Calculated properties

We ran SevenNet-0 (machine-learned potential) on Mo in Im-3m and found that its volume per atom is 16 Å^3/atom. In the lab, Mo (Im-3m) shows a volume of 15.58 Å³/atom (diffraction).
We ran PBE+U on Na2MnCoO3 (sodium manganese cobalt oxide) in P212121, orthorhombic and found that its volume per atom is 14 Å^3/atom.
We ran DFT-PBE on Y3GaN4 in P3m1 and found that its volume per atom is 17 Å^3/atom.
We ran PBE+D3(BJ) on WSSe in P-3m1, trigonal (uniaxially strained by -1.5% along [11-20]) and found that its volume per atom is 18 Å^3/atom.
We ran DFT (r2SCAN) on wurtzite cadmium telluride (relaxed from Cmc2_1) and found that its volume per atom is 35 Å^3/atom. In experiments on CdTe (F-43m), the volume is 34.01 Å³/atom (diffraction).
When intermetallic W2Ag in P-3m1, trigonal is calculated with MACE-MPA-0 (machine-learned potential), the volume per atom is 16 Å^3/atom.
When Rb2YTe2F in Cmmm, orthorhombic is calculated with PET-MAD-S 1.6 (machine-learned potential), the volume per atom is 33 Å^3/atom.
When intermetallic W3Mo4 in Fmmm, orthorhombic is calculated with DFT-PBE, the volume per atom is 16 Å^3/atom.
When cubic strontium fluoride in Fm-3m, cubic (biaxially strained by +2.4% in the (110) plane) is calculated with AM05, the volume per atom is 17 Å^3/atom. As measured, unstrained SrF2 (Fm-3m) has a volume of 16.26 Å³/atom (diffraction).
When KYIrO4 in I4mm is calculated with DFT-PBEsol, the volume per atom is 13 Å^3/atom.
When TiSi3O8 in R3m, rhombohedral is calculated with MACE-MPA-0 (machine-learned potential), the volume per atom is 19 Å^3/atom.
We ran DFT-PBE on Ga2Al2PN3 in Pmm2 and found that its volume per atom is 13 Å^3/atom.
When Cu2ZnO4 (copper zinc oxide) in I41/a, tetragonal (biaxially strained by -1% in the (110) plane) is calculated with PET-OMAD-S (machine-learned potential), the volume per atom is 10 Å^3/atom.
We ran DFT-PBEsol on ZnCd2Se2Te in P3m1, trigonal and found that its volume per atom is 28 Å^3/atom.
We ran SevenNet-0 (machine-learned potential) on Li4FeF7 (lithium iron fluoride) in F-43m, cubic and found that its volume per atom is 13 Å^3/atom.
When ZnSiN2 in P-6m2 (at 6 GPa) is calculated with PBE+D4, the volume per atom is 11 Å^3/atom.
When intermetallic CoAl2 in P-3m1, trigonal (ferromagnetically ordered) is calculated with DFT (LDA), the volume per atom is 13 Å^3/atom.
We ran SevenNet-0 (machine-learned potential) on Cs4GaVP4 (cesium gallium vanadium phosphide) in I222, orthorhombic and found that its volume per atom is 35 Å^3/atom.
When Ti3VO8 (titanium vanadium oxide) in P-4m2, tetragonal (2.5 GPa) is calculated with PET-OMat-S (machine-learned potential), the volume per atom is 11 Å^3/atom.
When BePbSTe in R3m is calculated with PET-OMAD-S (machine-learned potential), the volume per atom is 22 Å^3/atom.
We ran SevenNet-0 (machine-learned potential) on diplatinum silicide in Pnma, orthorhombic and found that its volume per atom is 15 Å^3/atom. Measurements on Pt2Si (I4/mmm) find a volume of 15.49 Å³/atom (diffraction).
We ran r²SCAN+rVV10 on SiGe in Pmma, orthorhombic (biaxially strained by +1.2% in the (100) plane) and found that its volume per atom is 22 Å^3/atom.
When intermetallic Mg4Ag3Au in Im-3m, cubic (biaxially strained by -2.25% in the (001) plane) is calculated with DFT-PBEsol, the volume per atom is 17 Å^3/atom.
We ran DFT-PBEsol on Al8NAs4Sb3 in P3m1, trigonal and found that its volume per atom is 23 Å^3/atom.